Simulation summary

When LiAlO2 (P41212) is measured, the volume is 10.43 Å³/atom (345 K, diffraction).
Q: What does HSE06 give for LiAlO2 (I-42d)?
A: The volume is 10.1 Å³/atom.

Task: estimate the HISS result for HfIn2Tl (I-4m2, no. 119) (remark: without LO-TO splitting).
Answer: highest zone-center phonon 158 cm-1

Q: What does HSE06 give for SrV2O6 (C2/m, no. 12)?
A: The calculated band gap is 4.63 eV.

Task: estimate the PBEsol result for Ba4N2FI (R-3m, no. 166).
Answer: bulk modulus 46 GPa

Task: estimate the r2SCAN result for Al3NPAs (Imm2, no. 44) (uniaxially strained by +0.5% along [010]).
Answer: calculated band gap 0.88 eV

Task: estimate the PBEsol result for Ti6BAs2 (P-62m, no. 189) (cell parameters taken from Ti6BP2).
Answer: resistivity from phonons at 300 K (in the basal plane) 67.69 μΩ cm, resistivity from phonons at 300 K (along c) 12.05 μΩ cm, electron-phonon coupling constant λ 0.124 and electrons' mean free path at 300 K 11.48 nm

Task: estimate the LDA result for TaAuPtNi (I-4m2, no. 119).
Answer: density of states within about 0.2 eV of the Fermi level 0.708 states/eV per atom and mean Fermi velocity 2.706 10⁵ m/s

Task: estimate the PBEsol result for Be2Cd2STe3 (Pmm2, no. 25) (remark: doubtful).
Answer: mean electronic relative permittivity 7.955, mean lattice thermal conductivity at 300 K 3.363 W/(m K), mean lattice thermal conductivity at 300 K with a single isotope of each element 3.452 W/(m K) and long-wavelength refractive index (mean over directions) 2.820

Q: What does PBEsol give for Ta3Nb2W (Cmmm, no. 65)?
A: The volume is 17.2 Å³/atom.

Task: estimate the PBE0 result for Mg3O2Se (Cc, no. 9).
Answer: elastic Debye temperature 392.4 K

Q: What does r2SCAN give for Al3PSb2 (Imm2) (+4.5% biaxial strain in the (001) plane) (remark: without LO-TO splitting)?
A: The highest zone-center phonon is 391 cm-1.

Q: What does HSEsol give for La2CuZnSi2 (Amm2, no. 38)?
A: The volume is 21.5 Å³/atom.

Q: What does HISS+SOC give for Hg2Zn2SSe3 (R3m, no. 160)?
A: The calculated smallest direct gap is 0.854 eV.

Q: What does r2SCAN give for Y2SH4 (R-3m) (remark: without LO-TO splitting)?
A: The highest zone-center phonon is 1262 cm-1.

Q: What does PBEsol give for EuGe2-type BaSi2?
A: The lowest optical phonon at the zone centre (negative if imaginary) is 144.3 cm⁻¹, the resistivity from phonons at 300 K (in the basal plane) is 22.77 μΩ cm, the resistivity from phonons at 300 K (along c) is 41.90 μΩ cm, the electron-phonon coupling constant λ is 0.423 and the electrons' mean free path at 300 K is 7.771 nm.

In experiments on GaN (P63mc), a = 3.188, c = 5.183 Å (wurtzite) and the density is 6.09 g/cm³ (wurtzite, 300 K).
Q: What does PBEsol give for GaN?
A: The lattice constant a is 3.181 Å, the lattice constant c is 5.184 Å, the density is 6.120 g/cm³, the mean distance to the nearest neighbour is 1.945 Å and the mean distance from N to its 4 nearest neighbours is 1.947 Å.

Q: What does HISS give for Ge5Sn3C6 (Cm)?
A: The density of states within about 0.4 eV of the Fermi level is 0.143 states/eV per atom.

Q: What does r2SCAN give for SrCuIn2Ge (I4mm, no. 107)?
A: The formation energy is -0.42 eV/atom.

Task: estimate the optB88-vdW result for ZnHfN2 (P3m1, no. 156).
Answer: calculated smallest direct gap 2.645 eV

Q: What does vdW-DF-cx give for InAlN2 (P3m1) (+1% uniaxial strain along [0001])?
A: The hole mass (harmonic mean over directions) is 0.403 m_e.

Q: What does CHGNet 0.3.0 (machine-learned potential) give for B2 RhAl (Pm-3m) (-3% biaxial strain in the (110) plane)?
A: The energy relative to the unstrained cell is 19.03 meV/atom and the mean in-plane stress, positive in tension is -8.696 GPa.

Q: What does r2SCAN give for SrMgS2O8 (R-3, no. 148) (+3% (0001) biaxial strain, out-of-plane dimension fixed)?
A: The calculated smallest direct gap is 6.720 eV.

Task: estimate the MS2 result for Sr2CaZr3N6 (C2/m, no. 12) (remark: doubtful: it includes the strain energy of another functional's geometry).
Answer: energy of mixing from CaZrN2 and SrZrN2 in the R-3m structure 13.68 meV/atom

Task: estimate the HSE06 result for MoPt2-type VPt2 (-2.25% (010) biaxial strain, out-of-plane dimension fixed).
Answer: lowest optical phonon at the zone centre (negative if imaginary) 119.7 cm⁻¹

Q: What does LDA give for Ba3Se2Te (P-3m1, no. 164)?
A: The elastic constant C13 is 31.59 GPa, the elastic constant C33 is 59.54 GPa, the elastic constant C44 is 33.35 GPa, the Poisson's ratio (Hill average) is 0.269, the longitudinal speed of sound in a polycrystal is 3.635 km/s and the transverse speed of sound in a polycrystal is 2.044 km/s.

Task: estimate the MACE-MPA-0 (machine-learned potential) result for NaHgBiBr3Cl3 (P1, no. 1).
Answer: shear modulus (Hill average) 3.79 GPa, Young's modulus (Hill average) 9.63 GPa, Poisson's ratio (Hill average) 0.270, longitudinal speed of sound in a polycrystal 1.725 km/s, transverse speed of sound in a polycrystal 0.968 km/s and elastic Debye temperature 97.55 K

Task: estimate the r2SCAN result for Hf2Cr3Pt (R-3m).
Answer: density of states within about 0.2 eV of the Fermi level 1.115 states/eV per atom

Q: What does r2SCAN give for In4BiSb3 (I4mm, no. 107) (at 0.5 gigapascals)?
A: The volume is 29.9 Å³/atom.

Task: estimate the r2SCAN result for Ni2AuSn (Cmcm, no. 63).
Answer: volume 14.5 Å³/atom

Task: estimate the r2SCAN+D3(BJ) result for Sr2ZnCdO2S2 (Cm, no. 8).
Answer: mean electronic relative permittivity 4.287 and long-wavelength refractive index (mean over directions) 2.071

Task: estimate the PET-OMat-S (machine-learned potential) result for B5P3AsSb (R3m, no. 160) (+3.6% [1-100]/[0001] shear strain).
Answer: energy relative to the unstrained cell 5.901 meV/atom and shear stress 3.732 GPa

Task: estimate the r2SCAN+SOC result for Hf3PtCu2 (P4/mmm).
Answer: density of states within about 0.2 eV of the Fermi level 0.893 states/eV per atom